Formula & Symmetry & Case & Theory & Remark & Enthalpy of formation [eV atom⁻¹] & expt. \\
\hline
MoReS4 & Pm & - & r²SCAN+SOC & doubtful: it includes the strain energy of another functional's geometry & -0.66 & - \\
sodium iodide (NaI) & Fm-3m & - & PET-OMat-S+D3(BJ) (machine-learned potential) & - & -1.54 & formation enthalpy -287.9 kJ/mol, or -1.492 eV/atom (rock salt (B1), 298 K) \\
Si2CGe & Cm & - & PBEsol & - & 0.17 & - \\
InGaS2 & P63mc & isolated sheet, 1 layer & LDA & doubtful: it includes the strain energy of another functional's geometry & -0.61 & - \\
Ga4PAs3 & R3m & - & PBEsol & doubtful: it includes the strain energy of another functional's geometry & -0.33 & - \\
MgCd3Zn4O8 & P3m1 & - & MACE-MPA-0+D3(BJ) (machine-learned potential) & - & -1.54 & - \\
Mn3FeTe4 & P-3m1 & - & SevenNet-0 (machine-learned potential) & - & -0.09 & - \\
Sn3SSe2 & P-3m1 & - & PBEsol & - & -0.45 & - \\
SbI3ClF7 & P1 & - & PBE+D3(BJ) & - & -1.55 & - \\
Ni2MnGa & I4/mmm & - & PBE & - & -0.31 & Ni2MnGa (Fm-3m): formation enthalpy -119 kJ/mol (give or take 0.04, by high-temperature direct reaction calorimetry) \\
NbVC & P21/m & - & optB88-vdW & doubtful: it includes the strain energy of another functional's geometry & -0.48 & - \\
hafnium titanate (HfTiO4) & P21212 & - & revPBE & doubtful: it includes the strain energy of another functional's geometry & -3.11 & HfTiO4 (orthorhombic alpha-PbO2 type, disordered, Pbcn): formation enthalpy -2034 kJ/mol, or -3.513 eV/atom (powder, 298 K, oxide-melt solution calorimetry with tabulated oxide enthalpies) \\